Calculated properties

formula, space group, system, functional, remark, result, measured
MoSi2-type Cr2Al, -, "substitutional W impurity at the Cr site (W_Cr), 1-in-18 replacement", SCAN+rVV10, doubtful: it includes the strain energy of another functional's geometry, energy of substitution 0.30 eV, -
CaS2C2O6F6, R-3, -, DFT-LDA, doubtful: it relaxed to a cell whose proportions differ from the given one's by over 8%, mean atomic volume 12.8 Å^3/atom, -
strontium monotelluride (SrTe), P63/mmc, "(10-10) facet, film 8.0 angstroms in thickness", HSE06 hybrid DFT, -, electron affinity (EA) 2.81 eV, SrTe (Fm-3m): electron affinity 2.4 eV (temperature dependence of conductivity and thermionic emission)
perovskite potassium tantalum oxide, -, "neutral interstitial H atom (H_i), 40-atom simulation cell, with respect to the elemental phases", DFT (PBEsol), doubtful, ΔE_f 0.98 eV, -
cubic inverse perovskite Ca3SiO, -, "substitutional P impurity at the Si site (P_Si), 1-in-7 replacement", HSE06 hybrid DFT, doubtful: it includes the strain energy of another functional's geometry, energy of substitution -0.56 eV, -
Sr6Te2SeI6, C2/m, -, rev-vdW-DF2, -, Sr2TeI2–Sr2SeI2 mixing energy (R-3m endmembers as reference) 4.539 meV per atom, -
karrooite (MgTi2O5), Cmcm, "Ta substituting for Ti, 1 in 12", r2SCAN meta-GGA, -, unit cell dimension a 3.750 Å; unit-cell edge length b 9.743 Å; unit-cell parameter c 10.05 Å; average of the 6 shortest interatomic distances from the doping site 1.987 Å; atomic volume change ΔΩ/Ω_0 1.136 %, -
Y5Si3, Fmmm, "substitutional Ga impurity at the Si site (Ga_Si) (10-fold site), 1-in-12 replacement", DFT (PBEsol), -, density of states within about 0.4 eV of the Fermi energy 1.079 states/eV per atom, -
TaMo2, P-3m1, "W substituting for Mo (next to 2 Mo and 6 Ta), 1 in 24", r2SCAN meta-GGA, -, energy of substitution 0.14 eV, -
Hf5Ru6Sn(001) surface, Immm, film 13.6 angstroms in thickness, HSE06 hybrid DFT, -, E_vac − E_F 4.42 eV, -
CsPdCl3(010) surface, Ibam, film 13.6 angstroms in thickness, DFT-LDA, -, electron affinity (EA) 4.30 eV, -
La2Ir2Au, P2/m, -, r2SCAN-L, doubtful: the cell isn't fully relaxed, mean atomic volume 23.9 Å^3/atom, -
MnCuPt8Pd6, Cmmm, -, PET-OMat-S (machine-learned potential), -, transverse elastic wave velocity in the polycrystal 1.899 km/s; elastic-constant Debye temperature T_D 257.8 K, -
Sc3CF3, R-3, "nanosheet, 2 monolayers", optB88-vdW, -, E_vac − E_F 3.80 eV, -
Nb5Cu4Si4, I4/m, "substitutional Pd impurity at the Cu site (Pd_Cu), 1-in-12 replacement", r2SCAN+SOC, -, density of states within about 0.4 eV of the Fermi energy 0.338 states/eV per atom, -
CaBi2RuO6, R3, "neutral interstitial F atom (F_i), 30-atom simulation cell", DFT (PBEsol), -, density of states within about 0.4 eV of the Fermi energy 0.317 states/eV per atom; spin polarisation near the Fermi level -56.73 %; net spin magnetic moment per cell 6.999 μ_B; maximum atom-resolved spin moment 1.345 μ_B, -
V2Mo3, R-3m, -, r2SCAN-L, -, calculated bandgap 0.00 eV, -
TaCoSi, F-43m, "substitutional W impurity at the Ta site (W_Ta), 1-in-8 replacement", DFT (PBEsol), -, energy of substitution 1.61 eV, -
tribarium silicate (Ba3SiO5), P-43m, -, PBEsol+D4, -, B_0 85 GPa, -
In2PAs, Pca21, "(100) surface, 10.9 Å film", HSEsol, -, calculated minimum direct band gap 1.035 eV, -
VSnS4, Imma, "(110) surface, 4.9 Å film", r2SCAN meta-GGA, doubtful, spin polarisation near the Fermi level 29.47 %, -
Ru6NiAl7, R-3, "substitutional Si impurity at the Al site (Si_Al) (next to 1 Ni and 7 Ru), 1-in-14 replacement", DFT (PBEsol), -, energy of substitution -0.59 eV, -
MgNi4Ga3, R-3m, "(10-10) surface, 3.6 Å film", r2SCAN meta-GGA, -, density of states within about 0.2 eV of the Fermi energy 0.529 states/eV per atom, -
SrPtSbAs, Amm2, -, r2SCAN meta-GGA, -, average nearest-neighbor distance around Sb (CN = 3) 2.683 Å, -
BaH2SiP4O14, P-1, "substitutional N impurity at the O site (N_O) (site 5 of 7), x_N = 7.14%", PBE0, -, calculated energy of the lowest unoccupied state relative to the highest occupied state 4.685 eV; net spin magnetic moment per cell 1 μ_B, -
TiVC2(11-20) surface, P63/mmc, film 6.0 angstroms in thickness, r2SCAN meta-GGA, "doubtful: the cells may be in different spin or electronic states, so their differences needn't come from the stated change", density of states within about 0.2 eV of the Fermi energy 0.659 states/eV per atom, -
MnMoP2, P63/mmc, "neutral Mo vacancy, 32-atom cell", r2SCAN meta-GGA, doubtful, density of states within about 0.4 eV of the Fermi energy 0.484 states/eV per atom; spin polarisation near the Fermi level -36.30 %; net spin magnetic moment per cell 19.5 μ_B; maximum atom-resolved spin moment 2.738 μ_B, -
MgCdZn4O6(100) surface, C2/m, film 6.5 angstroms in thickness, HLE16, -, IP 6.69 eV, -
VTaCSi, P-3m1, "neutral Ta-site vacancy (v_Ta), 32-atom simulation cell", r2SCAN meta-GGA, -, average outward breathing displacement of the defect's nearest neighbours -0.007 Å; greatest distance moved by any host atom 0.147 Å, -
Y3Si2, P4/mbm, "neutral Y-site vacancy (V_Y) (6-fold site), 30-atom simulation cell", mBEEF, -, density of states within about 0.4 eV of the Fermi energy 0.600 states/eV per atom, -
nickel(II) pyrovanadate (Ni2V2O7), C2/m, -, HSE06 hybrid DFT, -, maximum atom-resolved spin moment 1.757 μ_B, -
RbLi2F3(100) surface, I4/mmm, film 7.7 angstroms in thickness, HSE06 hybrid DFT, -, avg. NN distance r_NN 2.022 Å; slab thickness d between the centres of the outermost atoms 5.993 Å; minimum distance between any two atoms 1.798 Å, -